Computed values

CdIn₄SSb₄ [#160]
functional: Boltzmann equation in r2SCAN+rVV10
Wigner coherence term as a fraction of the total lattice thermal conductivity at room temperature (r2SCAN, Boltzmann transport): 2.02 %
mean phonon Γ/ω at room temperature (r2SCAN BTE): 1.93 %

strontium pyroantimonate weberite
functional: r2SCAN meta-GGA
static ε_r: 13.4

Cs5AgTi6Se27 [P31c]
functional: r2SCAN+rVV10
total magnetic moment per atom: 0.00 μB/atom

OTeZn₂ [#122]
functional: r2SCAN meta-GGA
calculated bandgap: 0.56 eV

AlCo₂Na₃O₆ [#12]
functional: r2SCAN+U, of the electrons alone, at long wavelengths
birefringence: 0.393
refraction index: 2.026

SrSCl [Immm]
functional: HSE06 hybrid DFT
calculated bandgap: 3.12 eV

AlGeO₃ [#162]
functional: HSE06 hybrid DFT
largest principal value of the lattice thermal conductivity tensor at room temperature (HSE06, phonon BTE): 56.18 W/(m·K)

CoSb₂Sc₆ [#189]
functional: r2SCAN meta-GGA
ΔE_f: -0.66 eV/atom

trirutile Al₂O₆Te
functional: HSE06 hybrid DFT
ΔE_f: -2.22 eV/atom

ordered AgIn₀.₅Ga₀.₅O₂ [#10]
functional: r2SCAN meta-GGA
ΔE_f: -1.30 eV/atom

O₅Y₂Zr [#14], temperature: 300
functional: Boltzmann equation in the hybrid HSE06
mean fractional phonon linewidth ⟨Γ/ω⟩ at room temperature from HSE06: 8.7 %

Cu2HgGeTeS3 [Cm], temperature: 300
functional: r2SCAN meta-GGA
phonon thermal conductivity κ_ph in the direction where it is highest, from the Boltzmann equation with r2SCAN at room temperature: 1.35 W/(m·K)
κ_L (avg., isotopically pure, 300 K, r2SCAN-BTE): 1.22 W/(m·K)
4ph scattering rate Γ_4ph normalised by the total rate for heat-carrying modes at room temperature (BTE with r2SCAN force constants): 29.4 %
phonon mean free path at which the normalized cumulative κ_L reaches 0.5 (BTE with r2SCAN, T = 300 K): 43.0 nm
κ_L along a at room temperature (BTE, r2SCAN): 1.33 W/(m·K)
lattice contribution to the thermal conductivity along b at room temperature (Boltzmann transport, r2SCAN meta-GGA): 1.35 W/(m·K)

CuKTe₂Zn [#8], non-spin-polarized
functional: r2SCAN+rVV10
calculated density: 5.27 g cm⁻³
cohesion energy: 2.95 eV/atom
experiment: CuKTe2Zn (tetragonal, I4/mmm): density 5.172 g/cm³ (calculated from X-ray cell)

ordered Mg₀.₂₅Zn₀.₇₅Te [#121], compare: mixture
functional: RPBE
RPBE band gap: 1.30 eV
experiment: Mg0.25Zn0.75Te (alloy, F-43m): band gap 2.4 eV (UV-vis-NIR transmittance)

AsLiNiO₄ [#74]
functional: r2SCAN+U
r2SCAN+U BTE phonon MFP at 50% thermal conductivity accumulation at room temperature: 36.5 nm
four-phonon contribution to the total scattering rate of heat-carrying phonons at room temperature (BTE, r2SCAN+U): 4.5 %

BeSnTe₄Tl₂ [#121], wavelength: 530, thickness: 500, diameter: 5, bias: 0, gap: HSE06, bands: semilocal, shift: 0.33
functional: HSE06, with r2SCAN's spin-orbit correction and a shift set by hand
remark: with an input set by hand
calculated bandgap of the photodiode absorber: 1.10 eV

Cr₃Mg₂S₈Y [#166]
functional: Boltzmann equation in r2SCAN
remark: without scattering by spins
r2SCAN Boltzmann-transport lattice thermal conductivity anisotropy (highest/lowest direction) at room temperature: 1.09
worst-direction phonon thermal conductivity k_ph at room temperature (Boltzmann transport, r2SCAN): 11.24 W/(m·K)
directionally averaged lattice contribution to the thermal conductivity at room temperature (DFT, r2SCAN): 11.6 W/(m·K)

GeS₃Tl₂ [#2]
functional: r2SCAN+rVV10
total magnetic moment per atom: 0.00 μB/atom

GaHf₂N(202̄1) slab [#194]
functional: r2SCAN meta-GGA
E_surf: 1.82 J/m^2

Gd₂InNi₂ [#65]
functional: r2SCAN meta-GGA
ΔE_f: -0.48 eV/atom

tristrontium aluminate [#139]
functional: ensemble Monte Carlo (on r2SCAN's valleys corrected by HSE06)
remark: still rising where the simulation ends
peak electron drift velocity: 1.33 10⁷ cm/s

Nb₂O₁₃Se₄ [#7]
functional: r2SCAN meta-GGA
high-frequency dielectric constant ε_∞ (r2SCAN): 4.37

RbS₃Sb [#4]
functional: HSE06 hybrid DFT
calculated bandgap: 2.49 eV

Al₂CaP₂ [#194]
functional: r2SCAN+rVV10
cell volume per atom: 21.1 Å^3/atom

AlMoO₇V [#62], element: O
functional: HSE06, with a core hole and no reference
average O 1s core-electron binding energy (CEBE) computed with a core hole in HSE06: 526.94 eV

Ti3C2 [P-3m1], (0001) surface
functional: r2SCAN meta-GGA
E_surf: 1.85 J/m^2

Mn5Si3-type Si₃Y₅(101̄2) slab
functional: r2SCAN meta-GGA
work function Φ: 3.39 eV
experiment: Si3Y5 (P63/mcm): work function 3.5 eV

Ti₃W₁₃(001) slab [#38]
functional: r2SCAN meta-GGA
E_surf: 3.20 J/m^2

silver subfluoride (Ag2F) [P-3m1]
functional: phonons alone in r2SCAN, at 300 K
electron mean free path λ at room temperature (r2SCAN, with any SOC correction): 15.9 nm
resistivity due to phonon scattering at room temperature, calculated with the r2SCAN functional and any correction for spin-orbit interaction: 15.25 μΩ-cm

Mg2Ga2Se5 [P-3m1]
functional: r2SCAN+rVV10
phonon thermal conductivity κ_ph in the direction where it is highest, from the Boltzmann equation with r2SCAN at room temperature: 7.49 W/(m·K)

Ga₂Mg₂S₄Se [#164]
functional: HSE06+D3
ΔE_f: -1.17 eV/atom

Rh₂ScSn₂ [#59]
functional: r2SCAN meta-GGA
calculated density: 8.48 g cm⁻³
decomposition energy (negative if stable): 25 meV atom⁻¹
cohesion energy: 5.06 eV/atom
DOS at E_F: 0.31 per eV per atom